Computed values

r2SCAN run on SmCo3B2 (samarium cobalt boride) (space group P6/mmm) (remark: metallic, and in good metals electrons carry most of the heat) finished: bulk over shear modulus = 1.52, longitudinal sound speed = 6.55 km/s, transverse sound speed = 3.88 km/s, mean sound speed = 4.30 km/s, Debye temperature = 575 K, minimum lattice thermal conductivity = 1.6 W/(m K)
r2SCAN run on Sc-Mg-Ag-Ga compound ScMgAgGa (space group F-43m) finished: electrons per atom (filled shells, Ga 4p) = 3.1, band centre from the Fermi level (filled shells, Ga 4p) = -2.56 eV
r²SCAN+U shifted to the HSE06 gap run on CoMoO3(SeO3)·H2O (space group P-1) finished: refractive index at long wavelengths = 2.08, electronic permittivity = 4.31, refractive index at 589 nm = 2.16, birefringence at long wavelengths = 0.232, birefringence at 589 nm = 0.264, Abbe number = 16
r²SCAN+U run on BaLa2CoO5 (space group Immm) finished: energy above hull = 18 meV/atom, density = 6.55 g/cm³
r2SCAN run on Mo-Pd-Pt compound MoPd2Pt3 (space group Cmmm) finished: calculated band gap with spin-orbit coupling = 0.00 eV
r2SCAN run on Rb2Tl2PtO6 (space group C2/m) finished: electron density of states mass = 0.61 m_e, effective density of conduction states at 300 K = 1.2e+19 per cm³, distance to the next conduction band = 1.81 eV, hole mass = 2.7 m_e, hole density of states mass = 4.6 m_e, effective density of valence states at 300 K = 2.5e+20 per cm³
r²SCAN+rVV10 run on C10H10AuN2O2S8 (space group P21/c) finished: interband ε2 (3 eV) = 2.1, interband ε2 (5 eV) = 1.3
r2SCAN run on LaCo6Si6 (lanthanum cobalt silicide) (space group P6/mmm) finished: formation energy = -0.29 eV per atom
r²SCAN+rVV10 run on Cu2GaSnTe4 (copper gallium tin telluride) (space group I-42m) finished: width of hyperbolic range = 0.34 eV, mean interband ε2 from 800 to 2500 nm = 5.3
r2SCAN run on Zr-Co-Au compound Zr3Co8Au (space group P3m1) finished: volume = 13.7 Å³ per atom
r2SCAN run on Ta-Mo-Pt compound TaMoPt6 (space group Pmm2) finished: volume = 15.4 Å³ per atom
r²SCAN+rVV10 run on C11H17NO2 (space group P21) finished: energy above hull = 129 meV/atom, cohesive energy = 4.59 eV/atom, density = 1.29 g/cm³
r2SCAN run on neodymium sulphate (space group C2/c) finished: volume = 14.1 Å³ per atom [observed: volume = 13.85 Å³/atom (diffraction)]
r²SCAN+rVV10 run on C12H15BrN2O2 (space group P21/m) finished: nearest neighbours (C–H) = 1.09 Å, nearest neighbours (O–N) = 1.22 Å, nearest neighbours (C–N) = 1.31 Å, nearest neighbours (C–C) = 1.42 Å, nearest neighbours (C–Br) = 1.87 Å
r2SCAN run on Pd-Cu-Ag compound PdCu6Ag (space group P4/mmm) finished: unscreened plasma energy of free electrons = 6.54 eV, plasmonic quality −ε1/ε2 at 633 nm = 1.1, sunlight absorbed by an opaque piece = 25 %, daylight through a 10 nm film = 35 %, width of hyperbolic range = 0.00 eV, mean interband ε2 from 800 to 2500 nm = 41
r²SCAN+U shifted to the HSE06 gap run on Mn5O8 (manganese oxide) (space group C2/m) finished: refractive index at 589 nm (at 15° from a) = 2.57, refractive index at 589 nm (along b) = 2.61, refractive index at 589 nm (at 34° from c) = 2.87
r2SCAN run on Yb2CdGe2 (space group P4/mbm) finished: mean interband ε2 from 800 to 2500 nm = 28
r²SCAN+U run on SrMn3(BO3)4 (space group C2) finished: electrons per atom (filled shells, Mn 3d) = 4.8, band centre from the valence band top (filled shells, Mn 3d) = -4.68 eV, electrons per atom (filled shells, B 2p) = 1.0, band centre from the valence band top (filled shells, B 2p) = -6.02 eV, electrons per atom (filled shells, O 2p) = 5.0, band centre from the valence band top (filled shells, O 2p) = -4.46 eV
r2SCAN run on Nb-Pd-Ga compound NbPd9Ga2 (space group P4/mmm) finished: plasma frequency = 2.91 eV, rms Fermi velocity = 3.48 ×10⁵ m/s, resistivity times mean free path = 23.5 ×10⁻¹⁶ Ω m², lowest plasma frequency = 2.36 eV, highest plasma frequency = 3.15 eV, resistivity times mean free path along best axis = 21.1 ×10⁻¹⁶ Ω m²
r2SCAN run on Sc-Mg-Pt compound Sc5MgPt4 (space group P4/mmm) finished: absorption of a small sphere in water (400 to 700 nm) = 29 μm²/μm³, absorption of a small sphere in water (700 to 1350 nm) = 6.2 μm²/μm³
r²SCAN+rVV10 run on Li2CaGeCl6 (space group C2/c) finished: hole mass (at 13° from [10−1]) = 2.1 m_e, hole mass (along b) = 6.0 m_e, hole mass (at 18° from [101]) = 9.2 m_e
r2SCAN run on Zr-Ni-Rh-Ir compound ZrNiRhIr (space group Pmmm) finished: nearest neighbours (Ni–Ir) = 2.72 Å, nearest neighbours (Zr–Rh) = 2.72 Å
r²SCAN+U run on Ni2Te3O8 (space group C2/c) finished: bulk modulus = 57 GPa
r²SCAN+U+rVV10 run on MnF6 (space group P-1) finished: formation energy = -1.60 eV per atom
r2SCAN run on La12AlSi5 (lanthanum aluminum silicide) (space group Immm) finished: plasma frequency = 1.45 eV, rms Fermi velocity = 1.79 ×10⁵ m/s, resistivity times mean free path = 45.6 ×10⁻¹⁶ Ω m², lowest plasma frequency = 1.32 eV, highest plasma frequency = 1.55 eV, resistivity times mean free path along best axis = 40.5 ×10⁻¹⁶ Ω m²
r²SCAN+U run on Ag3CuF6 (silver copper fluoride) (space group P-1) finished: formation energy = -1.42 eV per atom
r2SCAN run on La-Rh-Ga compound LaRh2Ga3 (space group Cmcm) finished: field gradient Vzz (La) = -11.5 ×10²¹ V/m², field gradient's asymmetry (La) = 0.64, quadrupole coupling size (La) = 57.2 MHz, highest NQR line (La) = 11.7 MHz, field gradient Vzz (Rh) = -5.34 ×10²¹ V/m², field gradient's asymmetry (Rh) = 0.58
r²SCAN+rVV10 run on CrTeBr (space group P3m1) finished: hole mass (in the ab plane) = 0.51 m_e, hole mass (along c) = 8.2 m_e
r2SCAN run on NaGdTiO4 (sodium gadolinium titanium oxide) (space group P4/nmm) finished: mean Bader basin volume (Na) = 9.0 Å³, mean Bader basin volume (Gd) = 14.2 Å³, mean Bader basin volume (Ti) = 7.0 Å³, mean Bader basin volume (O) = 14.4 Å³
r2SCAN run on Ba2Pt3SbO12 (space group R-3m) finished: net magnetic moment = 0.17 μB per atom
r2SCAN run on Li3NpGe2Se6 (space group C2/m) finished: states at Fermi level with spin-orbit coupling = 0.31 per eV per atom
r2SCAN run on Fe-Rh compound Fe2Rh (space group Cmcm) finished: net magnetic moment = 2.35 μB per atom